PBEsol gives rhombohedral B4AlPSb4 [R3m] (remark: without LO-TO splitting) a highest phonon wavenumber at q = 0 (without LO–TO splitting) of 715 cm^-1. HSE06+D3(BJ) gives orthorhombic AsOF [Pna21] (uniaxially strained by +2% along [001]) (remark: without LO-TO splitting) a highest phonon wavenumber at q = 0 (without LO–TO splitting) of 837 cm^-1. LDA gives bromellite (BeO) (biaxially strained by -1% in the (10-10) plane) (remark: without LO-TO splitting) a highest phonon wavenumber at q = 0 (without LO–TO splitting) of 906 cm^-1. When unstrained BeO (bromellite, P63mc) is measured, the highest zone-centre phonon is 1097 cm⁻¹ (Raman). PBEsol gives trigonal CoFeRe [P3m1] (remark: without LO-TO splitting) a highest phonon wavenumber at q = 0 (without LO–TO splitting) of 289 cm^-1. PET-MAD-S 1.6 (machine-learned potential) predicts that hexagonal InRh3CaGe [P-6m2] (remark: without LO-TO splitting) has a highest phonon wavenumber at q = 0 (without LO–TO splitting) of 262 cm^-1. HSE06 predicts that Ta2MoIr [Fm-3m] (on the lattice of Ta2NbIr) (remark: without LO-TO splitting) has a highest phonon wavenumber at q = 0 (without LO–TO splitting) of 233 cm^-1. r2SCAN predicts that tetragonal CdIr5 [P4/mmm] (remark: without LO-TO splitting) has a highest phonon wavenumber at q = 0 (without LO–TO splitting) of 198 cm^-1. PBEsol gives trigonal AlGa3N3As [P3m1] (+1.2% shear, axes [1-100] and [11-20]) (remark: without LO-TO splitting) a highest phonon wavenumber at q = 0 (without LO–TO splitting) of 621 cm^-1. BEEF-vdW gives trigonal PtVTe4 [P-3m1] (remark: without LO-TO splitting) a highest phonon wavenumber at q = 0 (without LO–TO splitting) of 210 cm^-1. r2SCAN predicts that monoclinic Sn5Si7 [Cm] (pressure: 3 GPa) (remark: without LO-TO splitting) has a highest phonon wavenumber at q = 0 (without LO–TO splitting) of 503 cm^-1. MACE-MPA-0 (machine-learned potential) predicts that cubic ZnNiRhZr [F-43m] (remark: without LO-TO splitting) has a highest phonon wavenumber at q = 0 (without LO–TO splitting) of 198 cm^-1. PBEsol predicts that hexagonal LiO [P-6m2] (+3% shear, axes [0001] and [11-20]) (remark: without LO-TO splitting) has a highest phonon wavenumber at q = 0 (without LO–TO splitting) of 838 cm^-1. Measurements on unstrained LiO (P63/mmc) find a highest zone-centre phonon of 788 cm⁻¹ (powder, Raman). PBEsol predicts that cubic Zn2MgBa [Fm-3m] (remark: without LO-TO splitting) has a highest phonon wavenumber at q = 0 (without LO–TO splitting) of 156 cm^-1. SOGGA predicts that cubic InPd [Pm-3m] (remark: without LO-TO splitting) has a highest phonon wavenumber at q = 0 (without LO–TO splitting) of 152 cm^-1. r2SCAN predicts that cubic TlLiRb2Cl6 [Fm-3m] (cell parameters taken from Cs2LiTlCl6) (remark: without LO-TO splitting) has a highest phonon wavenumber at q = 0 (without LO–TO splitting) of 266 cm^-1. PBEsol gives monoclinic Ga4NP2As [Cm] (remark: without LO-TO splitting) a highest phonon wavenumber at q = 0 (without LO–TO splitting) of 560 cm^-1. r2SCAN predicts that two-layer pseudowollastonite (CaSiO3) (uniaxial strain ∥ [001]: +2.4%, transverse dimensions constant) (remark: without LO-TO splitting) has a highest phonon wavenumber at q = 0 (without LO–TO splitting) of 1152 cm^-1. r2SCAN gives orthorhombic Sn2VNb3 [Amm2] (remark: without LO-TO splitting) a highest phonon wavenumber at q = 0 (without LO–TO splitting) of 230 cm^-1. PBEsol gives rhombohedral SrLi4Sb2 [R-3m] (remark: without LO-TO splitting) a highest phonon wavenumber at q = 0 (without LO–TO splitting) of 391 cm^-1. r2SCAN gives monoclinic Mg2As2O7 [C2/m] (pressure: 15 GPa) (remark: without LO-TO splitting) a highest phonon wavenumber at q = 0 (without LO–TO splitting) of 1100 cm^-1. In the lab, Mg2As2O7 (C2/m) at ambient pressure shows a highest zone-centre phonon of 1006 cm⁻¹ (powder, highest infrared absorption maximum). r2SCAN predicts that tetragonal Al2BP3 [I-4m2] (remark: without LO-TO splitting) has a highest phonon wavenumber at q = 0 (without LO–TO splitting) of 649 cm^-1. r2SCAN gives rhombohedral SnPbSc2O6 [R3] (remark: without LO-TO splitting) a highest phonon wavenumber at q = 0 (without LO–TO splitting) of 666 cm^-1. PBEsol gives tetragonal Hg2Cd3Se5 [I-4m2] (uniaxially strained by +2% along [100]) (remark: without LO-TO splitting) a highest phonon wavenumber at q = 0 (without LO–TO splitting) of 184 cm^-1. PBEsol predicts that rhombohedral AlGa3N4 [R3m] (remark: without LO-TO splitting) has a highest phonon wavenumber at q = 0 (without LO–TO splitting) of 763 cm^-1. PBEsol gives triclinic Sn2CdMgP2As2 [P1] (uniaxially strained by -1.5% along [100]) (remark: without LO-TO splitting) a highest phonon wavenumber at q = 0 (without LO–TO splitting) of 355 cm^-1. r²SCAN+D3(BJ) predicts that InBiS3 [Cmc21] (remark: without LO-TO splitting) has a highest phonon wavenumber at q = 0 (without LO–TO splitting) of 298 cm^-1. HSE06 gives cubic Ni7Mn [Fm-3m] (biaxially strained by -2.25% in the (001) plane) (remark: doubtful: the cells may be in different spin or electronic states, so their differences needn't come from the stated change; without LO-TO splitting) a highest phonon wavenumber at q = 0 (without LO–TO splitting) of 318 cm^-1. BLYP gives RuCuP [F-43m] (on the lattice of RuPdP) (remark: without LO-TO splitting) a highest phonon wavenumber at q = 0 (without LO–TO splitting) of 276 cm^-1. PBEsol predicts that tetragonal VMgSi [P4/nmm] (pressure: 4 GPa) (remark: without LO-TO splitting) has a highest phonon wavenumber at q = 0 (without LO–TO splitting) of 384 cm^-1. PET-OMAD-S+D3(BJ) (machine-learned potential) gives trigonal HfSn4S4Se6 [P3m1] (cell parameters taken from Sn4GeS4Se6) (remark: doubtful: it relaxed to a cell whose proportions differ from the given one's by over 8%; without LO-TO splitting) a highest phonon wavenumber at q = 0 (without LO–TO splitting) of 328 cm^-1. PET-OMAD-S (machine-learned potential) predicts that hexagonal BeCsP [P63/mmc] (remark: without LO-TO splitting) has a highest phonon wavenumber at q = 0 (without LO–TO splitting) of 581 cm^-1. HSE12s predicts that monoclinic Si2S3O [C2] (biaxially strained by +3% in the (010) plane) (remark: without LO-TO splitting) has a highest phonon wavenumber at q = 0 (without LO–TO splitting) of 986 cm^-1.